Computed values

Q: What does r2SCAN give for MgNiPt$_4$Zn$_4$ [#83]?
A: The magnetic moment is 0.0 μB per atom.

Q: What does r²SCANh give for V$_5$O$_9$ [#2]?
A: The formation energy is -2.7 eV per atom.
Measurements on it find a formation enthalpy of -3393 kJ/mol, or -2.512 eV/atom (powder, 298.15 K, combustion calorimetry).

Task: estimate the r²SCAN+rVV10 result for the (001) surface of NaCuSnTe2 [Pnma].
Answer: surface energy 0.3 J/m²

Task: estimate the r2SCAN result for Ba5Al5Sn [P-6m2].
Answer: density 4.36 g/cm³, energy above competing phases -14 meV/atom, cohesive energy 3.29 eV/atom and states at Fermi level 0.35 per eV per atom

Q: What does r²SCAN+rVV10 give for Lu$_5$Ag$_2$Sb [#140]?
A: The bulk modulus is 73 GPa.

Task: estimate the RPBE result for the (010) surface of Dy2Ir3Ga9 [Cmcm].
Answer: work function 3.5 eV

Q: What does r2SCAN give for Zr$_3$Re$_5$Os [#148]?
A: The volume is 17 Å³ per atom.

Q: What does r2SCAN give for a (110) slab of Mg$_{15}$BeSnSi$_{15}$As$_{32}$ [#1]?
A: The surface energy is 0.7 J/m².